Computed values

rhombohedral IrBa$_{2}$I$_{2}$ (#166) / vdW-DF3-opt2 / density 5.73 g/cm³ / states at Fermi level 1.243 per eV per atom
triclinic AlGa$_{7}$Be$_{3}$I$_{16}$ (#1) / r2SCAN+rVV10 / volume 35 Å³/atom
orthorhombic ZnPtYb(210) (#62) / r²SCAN / work function 3.5 eV
tetragonal KSiBO$_{4}$ (#82) / r²SCAN / formation energy -2.7 eV/atom
tetragonal AlIrBa (#129) / r2SCAN+rVV10 / volume 25 Å³/atom
cubic HgMg$_{3}$Te$_{4}$ (#215) / r2SCAN+rVV10 / magnetic moment 0.0 μB/atom
orthorhombic AlFe$_{5}$Si$_{4}$ (#65) / r²SCAN / volume 10 Å³/atom
monoclinic Co$_{3}$P$_{4}$ (#12) / r²SCAN / volume 12 Å³/atom
monoclinic Ce$_{8}$B$_{4}$C$_{5}$N$_{3}$(001) (#8) / r2SCAN+rVV10 / surface energy 1.0 J/m2
Ag$_{3}$Pd overlayer on Pt-covered Os(0001) held at 0 °C / RPBE / d-band centre -3.86 eV / lowest exchange energy with the second layer 0.10 eV / CO adsorption energy -1.10 eV
tetragonal Pd$_{3}$Hf$_{4}$Ca(001) (#123), another cut of the same face / r²SCAN / surface energy 1.3 J/m2
1.4 µm Al$_{3}$InP$_{4}$ region doped to a level of 3 × 10¹⁶ per cm³ / band-to-band tunnelling in the simulated diode, from HSE06-matched PBE bands (remark: an upper limit) / log10 of the tunnelling current at breakdown -20 A/cm²
Si: silicon with 2 C, 1 N and 1 H added, and 1 Si removed, structure af9955 / our DFT code (PBEsol) / energy from the start -2.35 eV
L12 NiPt3 (Pm-3m) / PBE / density 18.36 g/cm³ / energy above competing phases -18 meV/atom / cohesive energy 5.41 eV/atom / states at Fermi level 1.61 per eV per atom
Si in Cu at 430 °C and +0.4 GPa / our DFT code (LDA) (remark: positive pressure is hydrostatic tension) / solute-vacancy binding energy 0.205 eV / exchange barrier 0.668 eV / solute's relaxation volume 1.09 Å³ / log10 of the solute's D in cm²/s -15.93
monoclinic V$_{2}$MnO$_{7}$ (#5) / r2SCAN+U / magnetic moment 0.0 μB/atom
monoclinic AlCoCaO$_{4}$ (#11) / r²SCAN / magnetic moment 0.0 μB/atom
cubic Ca$_{3}$AsO(110) (#221) / r²SCAN / surface energy 0.3 J/m2
NiAs-type magnesium telluride / r²SCAN / density 4.79 g/cm³ / cohesive energy 2.99 eV/atom [expt.: MgTe (phase not stated): cohesive energy 571 kJ/mol (heats of formation); MgTe (wurtzite, P63mc): density 3.85 g/cm³]
Ru: the Ru(0001) surface with 4 N added, structure 1e70a1 / our DFT code (PBEsol) / energy from the start -2.40 eV
beta-lithium orthophosphate / HSE06 / calculated least direct gap 8.13 eV [expt.: Li3PO4 (Pnma): optical gap 8.16 eV (single crystal, 293 K, optical absorption edge at K = 100 cm-1)]
H$_{3}$CO–Si(O)(O)–Si–F surface dimer / PBE / strain and crowding energy 0.82 eV per dimer / ionisation energy 4.76 eV
silicon-doped GaAs with a dopant concentration of 1×10¹³ cm⁻³ under an applied strain of +0.44% / VASP (r2SCAN) (remark: the next with an even envelope) / splitting to the next level 17.6 meV
B2 InLa(111) / r²SCAN / work function 3.4 eV
CdTe, doped with 10^19.5 cm⁻³ Ag, grown at 900 °C with anion share 1 / HSE (33% exact exchange) defect energies in mass action (remark: in holes, at the solubility limit) / log10 of the doping limit per cm³ 19.53
tetragonal Al$_{4}$CoDySi$_{2}$ (#123) / r²SCAN / formation energy -0.4 eV/atom
ThRh3Si2 (P6/mmm) / r2SCAN+rVV10 / magnetic moment 0.0 μB/atom
rhombohedral RhAlF$_{6}$ (#148) / r²SCAN / formation energy -2.8 eV/atom
HfO2: the (−111) surface of monoclinic HfO2 with 3 O and 2 H added, structure bb1f90 / our DFT code (PBEsol) / energy from the start -1.58 eV
cubic InCe$_{3}$(100) (#221) / PBE / surface energy 1.0 J/m2
rhombohedral Cu$_{2}$Sr$_{3}$P$_{2}$Se (#166) / r2SCAN+rVV10 / magnetic moment 0.0 μB/atom
GeO2, doped with 10^18 cm⁻³ Ga, grown at 1000 °C with anion share 1 and 10^0 bar of hydrogen, annealed at 1000 °C / VASP (PBEsol with hybrid band edges) (remark: hydrogen from H2 or its compound with the anion, whichever gives it the lower chemical potential) / acceptor level 0.178 eV